Calculated properties

Task: estimate the optB88-vdW result for a two-dimensional crystal of ScSbSTe$_{2}$ [#160] (3-layer-thick film).
Answer: cleavage energy 0.74 J/m2

Task: estimate the WC result for Ge(111) surface (19.7 Å slab, dangling bonds saturated with H).
Answer: ionization energy 4.30 eV

Task: estimate the PBE result for a neutral W monovacancy in a sheet of WTe$_{2}$ (tungsten telluride) (36 atoms per supercell).
Answer: height between the outermost atoms 3.731 Å, mean outward shift of the defect site's first shell of neighbours -0.123 Å and largest shift of a host atom 0.164 Å

Task: estimate the MACE-MPA-0 (machine-learned potential) result for Pb$_{4}$SnTe$_{2}$S$_{3}$ [#12].
Answer: volume 30.0 Å³/atom

Q: What does RPBE give for Y$_{2}$NiPtSb$_{2}$ (yttrium nickel platinum antimonide) [#115]?
A: The volume is 23.3 Å³/atom.

Task: estimate the PBEsol result for the Mn-Cu-Al compound Mn$_{2}$CuAl [#47].
Answer: lattice constant a 2.677 Å, lattice constant b 3.556 Å, lattice constant c 5.213 Å, density 6.708 g/cm³, mean distance to the nearest neighbour 2.566 Å and shortest distance between two atoms 2.553 Å

Q: What does SevenNet-0 (machine-learned potential) give for ScZnInO$_{4}$ (scandium zinc indium oxide) [#160]?
A: The shear modulus (Hill average) is 48.39 GPa, the Young's modulus (Hill average) is 130.8 GPa, the elastic constant C11 is 235.5 GPa, the elastic constant C12 is 148.2 GPa, the elastic constant C13 is 91.92 GPa and the elastic constant C33 is 202.3 GPa.

Q: What does PBEsol give for CdHgZn$_{3}$S$_{5}$ (cadmium mercury zinc sulfide) [#160]?
A: The computed smallest direct gap is 0.764 eV.

Task: estimate the rev-vdW-DF2 result for a two-dimensional crystal of AlSe (aluminum selenide) [#12] (2-layer-thick film).
Answer: ionization energy 5.23 eV

Q: What does PBE+D3(BJ) give for a two-dimensional crystal of Hf$_{2}$P$_{3}$I$_{3}$ [#6] (1 monolayer) (remark: doubtful: differences from other cells or methods may come from unequal k-meshes, smearings or other settings)?
A: The density of states within about 0.2 eV of the Fermi level is 0.229 states/eV per atom.

Task: estimate the rev-vdW-DF2 result for a sheet of MgGeSi2O6 [R3] (1 layer) (remark: doubtful).
Answer: ionization energy 4.76 eV

Q: What does r2SCAN+D3(BJ) give for a two-dimensional crystal of Sn$_{3}$ZnO$_{4}$ (tin zinc oxide) [#25] (1 monolayer) (remark: doubtful)?
A: The electron affinity is 2.22 eV.

Task: estimate the PBE0@PBE result for a two-dimensional crystal of InTe (indium telluride) [#160] (3-layer-thick film).
Answer: computed smallest direct gap 1.759 eV
Experimentally, InTe (P63/mmc) has a band gap of 2.1 eV (film, 1 layer, scanning tunnelling spectroscopy).

Task: estimate the PBEsol result for a neutral O monovacancy (site 4 of 4) in HfTiO$_{4}$ (hafnium titanium oxide) [#4] (24 atoms per supercell).
Answer: mean outward shift of the defect site's first shell of neighbours 0.021 Å and largest shift of a host atom 0.120 Å

Q: What does r²SCAN give for Ga-site In (site 1 of 3) in Ga$_{6}$P$_{3}$Sb$_{2}$As [#1] (substituted fraction x = 1/18)?
A: The computed widest gap near the Fermi level is 0.708 eV and the computed gap between filled and empty levels is 0.708 eV.

Q: What does r²SCAN give for a neutral Al monovacancy in AlTaO$_{4}$ (aluminum tantalum oxide) [#12] (36 atoms per supercell)?
A: The mean outward shift of the defect site's first shell of neighbours is 0.152 Å and the largest shift of a host atom is 0.437 Å.

Q: What does PBEsol give for a (11$\bar{2}$0)-oriented surface of Ga$_{2}$Al$_{3}$As$_{5}$ (gallium aluminum arsenide) [#8] (6.0 Å thick layer)?
A: The surface energy is 0.81 J/m2.

Q: What does PBE+D3 give for tetragonal CsO$_{2}$(100) surface (11.2 Å thick layer)?
A: The surface energy is 0.31 J/m2.

Q: What does PBE give for antifluorite Li$_{2}$Se [#225]?
A: The volume is 18.0 Å³/atom.
In experiments on it, the volume is 18.05 Å³/atom (diffraction).

Q: What does r²SCAN give for a (100)-oriented surface of WTiO$_{4}$ (tungsten titanium oxide) [#119] (5.8 Å thick layer)?
A: The work function is 4.10 eV.

Q: What does RPBE give for a (100)-oriented surface of Mo$_{2}$CoS$_{4}$ (molybdenum cobalt sulfide) [#12] (11.3 Å thick layer)?
A: The work function is 3.23 eV.

Q: What does PBE+D3(BJ) give for GeSi$_{2}$N$_{4}$(010) surface [#11] (4.4 Å thick layer) (remark: doubtful: it includes the strain energy of another functional's geometry)?
A: The surface energy is 2.87 J/m2.

Q: What does PBEsol give for zincblende SiSn(110) surface (10.6 Å slab, dangling bonds saturated with H)?
A: The computed smallest direct gap is 1.006 eV.

Task: estimate the LDA result for VS$_{2}$ (vanadium sulfide) [#194].
Answer: density of states within about 0.2 eV of the Fermi level 0.979 states/eV per atom and largest spin moment on one atom 0.010 μB

Task: estimate the PBE+D3(BJ) result for a neutral O monovacancy (site 1 of 6) in MgCdZn$_{4}$O$_{6}$ (magnesium cadmium zinc oxide) [#156] (36-site supercell, all Δμ = 0 relative to the elemental phases) (remark: doubtful: it includes the strain energy of another functional's geometry).
Answer: defect formation energy 1.13 eV

Task: estimate the PBEsol result for AlBN$_{2}$(010) surface [#26] (15.0 Å thick layer).
Answer: ionization energy 5.28 eV

Q: What does r²SCAN give for a (11$\bar{2}$0)-oriented surface of MnZnS$_{2}$ (manganese zinc sulfide) [#156] (7.7 Å thick layer) (remark: not the ground state)?
A: The net moment is 1.25 μB/atom.

Q: What does PET-OMat-S+D3(BJ) (machine-learned potential) give for a (100)-oriented surface of GaAlP$_{2}$ (gallium aluminum phosphide) [#115] (5.8 Å thick layer)?
A: The surface energy is 1.13 J/m2.

Q: What does PBEsol give for a neutral Mg monovacancy (4-fold site) in Mg$_{2}$AsI [#156] (-0.75% biaxial strain in the (0001) plane of the ordered structure, 36-atom supercell)?
A: The largest shift of a host atom is 0.229 Å.

Task: estimate the r²SCAN result for Sb-site Sn (site 2 of 3) in In$_{6}$PSb$_{5}$ [#164] (6.67% Sn-doped).
Answer: lattice constant a 4.153 Å, lattice constant c 21.66 Å, mean distance from the doped site to its 6 nearest neighbours 3.068 Å and change in volume per atom -0.015 %

Q: What does PBEsol give for Al-site Ge in MgInAlO$_{4}$ (magnesium indium aluminum oxide) [#160] (substituted fraction x = 1/4)?
A: The substitution energy is 4.85 eV.

Task: estimate the PBE result for Cd3Zn5S5Se3 [Cm].
Answer: lattice constant a 27.47 Å, lattice constant b 4.022 Å, lattice constant c 7.042 Å, density 4.678 g/cm³, mean distance to the nearest neighbour 2.428 Å and β of the conventional cell 104.4 °